Calculated properties

When MgHg3Se4 (space group Pm) is calculated with DFT (PBEsol) (remark: without LO-TO splitting), the top zone-centre optical mode is 272 cm⁻¹. When CaC2-type strontium carbide (+3% [001] uniaxial strain) is calculated with PET-OMat-S (machine-learned potential) (remark: without LO-TO splitting), the top zone-centre optical mode is 1830 cm⁻¹. When unstrained SrC2 (I4/mmm) is measured, the highest zone-centre phonon is 1850 cm⁻¹ (powder). We ran PET-MAD-S 1.6+D3(BJ) (machine-learned potential) on AlBNSb (space group #187) (remark: without LO-TO splitting) and found that its top zone-centre optical mode is 949 cm⁻¹. When anatase titanium dioxide (space group #141) (-1% equibiaxial strain in (100)) is calculated with DFT (PBEsol) (remark: without LO-TO splitting), the top zone-centre optical mode is 639 cm⁻¹. As measured, unstrained TiO2 (anatase, I41/amd) has a highest zone-centre phonon of 639 cm⁻¹ (powder, Raman). We ran DFT (PBEsol) on Zr₂CN (space group #123) (remark: without LO-TO splitting) and found that its top zone-centre optical mode is 521 cm⁻¹. When thorium monoantimonide (space group #221) is calculated with PBEsol+SOC (remark: without LO-TO splitting), the top zone-centre optical mode is 122 cm⁻¹. We ran Tersoff (force field) on GeSi5 (space group P3m1) (remark: without LO-TO splitting) and found that its top zone-centre optical mode is 525 cm⁻¹. We ran DFT (PBEsol) on Nb₂SiN (space group #123) (remark: without LO-TO splitting) and found that its top zone-centre optical mode is 516 cm⁻¹. When FeOCl-type titanium nitride bromide (ε = -4.5% along [001], all other strain components zero) is calculated with PBE+D3(BJ) (remark: without LO-TO splitting), the top zone-centre optical mode is 645 cm⁻¹. When ZnBeSe₂ (space group #156) is calculated with DFT (PBE) (remark: without LO-TO splitting), the top zone-centre optical mode is 492 cm⁻¹. We ran PET-MAD-S 1.6 (machine-learned potential) on MoWTaN₃ (space group #38) (remark: without LO-TO splitting) and found that its top zone-centre optical mode is 542 cm⁻¹. We ran PET-MAD-S 1.6 (machine-learned potential) on ZnMgSe₂ (space group #115) (remark: without LO-TO splitting) and found that its top zone-centre optical mode is 309 cm⁻¹. We ran PET-OMAD-S (machine-learned potential) on CdSnSeTe (space group #123) (lattice fixed to that of SnGeSeTe) (remark: without LO-TO splitting) and found that its top zone-centre optical mode is 135 cm⁻¹. We ran DFT (PBEsol) on LAO (space group #194) (remark: without LO-TO splitting) and found that its top zone-centre optical mode is 890 cm⁻¹. When TaZr₃C₄ (space group #166) is calculated with PET-OMat-S (machine-learned potential) (remark: without LO-TO splitting), the top zone-centre optical mode is 673 cm⁻¹. We ran DFT (PBE) on α-titanium (space group #194) (+1.5% [1-100] uniaxial strain) (remark: without LO-TO splitting) and found that its top zone-centre optical mode is 180 cm⁻¹. We ran PET-MAD-S 1.6 (machine-learned potential) on Ta₂W₂Ge₃Si₅ (space group #6) (remark: without LO-TO splitting) and found that its top zone-centre optical mode is 371 cm⁻¹. We ran DFT (PBEsol) on MgZr₃ (space group #223) (remark: without LO-TO splitting) and found that its top zone-centre optical mode is 262 cm⁻¹. We ran DFT (PBEsol) on ScPO4 (space group I-4) (remark: without LO-TO splitting) and found that its top zone-centre optical mode is 1074 cm⁻¹. We ran MACE-MPA-0 (machine-learned potential) on GaAl2AsSb2 (space group Imm2) (at 3 GPa) (remark: without LO-TO splitting) and found that its top zone-centre optical mode is 343 cm⁻¹. We ran SevenNet-0 (machine-learned potential) on Ba2CaFeO4 (space group Pmmm) (remark: without LO-TO splitting) and found that its top zone-centre optical mode is 519 cm⁻¹. We ran r2SCAN meta-GGA on B2 RuAl (space group Pm-3m) (at 12 GPa) (remark: without LO-TO splitting) and found that its top zone-centre optical mode is 356 cm⁻¹. We ran PET-OMat-S (machine-learned potential) on Sn₃Si₅Ge₈ (space group #8) (Cm atomic arrangement with 50% mixed pairs) (remark: without LO-TO splitting) and found that its top zone-centre optical mode is 379 cm⁻¹. We ran SevenNet-0 (machine-learned potential) on Co₂OSeI₂ (space group #99) (remark: without LO-TO splitting) and found that its top zone-centre optical mode is 643 cm⁻¹. We ran MACE-MPA-0 (machine-learned potential) on Ni₉PdFe₂ (space group #65) (remark: without LO-TO splitting) and found that its top zone-centre optical mode is 263 cm⁻¹. We ran DFT (PBE) on PbSbCl (space group #156) (remark: without LO-TO splitting) and found that its top zone-centre optical mode is 137 cm⁻¹. When copper cadmium germanium selenide (space group #121) is calculated with r2SCAN meta-GGA (remark: without LO-TO splitting), the top zone-centre optical mode is 264 cm⁻¹. Measurements on Cu2CdGeSe4 (Pmn21) find a highest zone-centre phonon of 277 cm⁻¹ (powder, 295 K, micro-Raman). We ran DFT (PBEsol) on ilmenite-type lithium metaarsenate (remark: without LO-TO splitting) and found that its top zone-centre optical mode is 713 cm⁻¹. When a sheet of molybdenum ditelluride (isotropic in-plane strain of +4%) is calculated with PET-OMat-S (machine-learned potential) (remark: without LO-TO splitting), the top zone-centre optical mode is 277 cm⁻¹. When MoTa (space group #65) ([100]–[010] shear strain: +1.2%) is calculated with DFT (PBE) (remark: without LO-TO splitting), the top zone-centre optical mode is 214 cm⁻¹. We ran DFT-LDA on SnPbBi₂O₆ (space group #148) (remark: without LO-TO splitting) and found that its top zone-centre optical mode is 592 cm⁻¹. When ZrGe₂SiO₈ (space group #35) is calculated with PET-OMat-S (machine-learned potential) (remark: without LO-TO splitting), the top zone-centre optical mode is 822 cm⁻¹.